crystal; symmetry; case; theory; remark; result; experiment
SnMgO2; Imma; -; vdW-DF-C09; -; V/N 16 Å³/atom; -
ordered Sb2S1.5Se1.5; Pm, no. 6; -; PBE+D3(BJ); -; theoretical lowest direct band-gap energy E_dir 0.910 eV; Sb2S1.5Se1.5 (alloy, Pnma): band gap = 1.33 eV (nanostructure, optical absorption)
Ni7 Pt1 Si8; Cm, no. 8; -1.5% uniaxial deformation along [010]; PBE; -; "DOS near E_F (about ±0.4 eV) 0.304 states/eV per atom; longitudinal stress in uniaxial tension (+) or compression (−) -1.234 GPa"; -
Ga3AlP4; P-4m2; -; PBEsol; -; "second-order elastic constant C33 132.8 GPa; second-order elastic constant C44 64.91 GPa; Poisson's ratio (Voigt–Reuss–Hill average) 0.250; empirically predicted hardness H_V 7.728 GPa; longitudinal sound speed in the polycrystalline material 6.441 km/s; transverse wave speed c_T in a polycrystalline solid 3.719 km/s"; -
S1 Se1 W1; -; ultrathin sheet, uniaxial strain ε_xx = +1%, x ∥ shortest lattice vector; HSE06@PBE; -; theoretical lowest direct band-gap energy E_dir 2.088 eV; -
Co1 Pt1 Si4; P4/mmm, no. 123; -; MACE-MPA-0 (machine-learned potential); -; ΔH_f -0.4 eV per atom; -
O1 Zn1; -; +3% (0001) biaxial strain, out-of-plane dimension fixed; BLYP; -; "E_strain 17.40 meV/atom; average in-plane stress (tensile positive) 7.411 GPa"; -
ordered Rb0.5K0.5CdF3; Fm-3m, no. 225; -; PBE; without LO-TO splitting; top zone-centre optical mode 474 cm⁻¹; -
Al3 Ni1; R-3m, no. 166; +1.5% uniaxial deformation along [0001]; PBE; -; V/N 15 Å³/atom; -
ordered Ta0.5Nb0.5C; P-6, no. 174; -; PET-MAD-S 1.6 (machine-learned potential); without LO-TO splitting; top zone-centre optical mode 796 cm⁻¹; -
Ge2SiN4; R3m; +1.5% biaxial strain in the (0001) plane, other dimensions held; PBE0@PBE; -; theoretical E_g 3.7 eV; -
MgCd2ZnSe4; Imm2; -; r2SCAN; -; "directional harmonic mean hole mass ⟨1/m_h*⟩⁻¹ 0.330 m0; energy relative to the Amm2 ordering 6.346 meV/atom"; -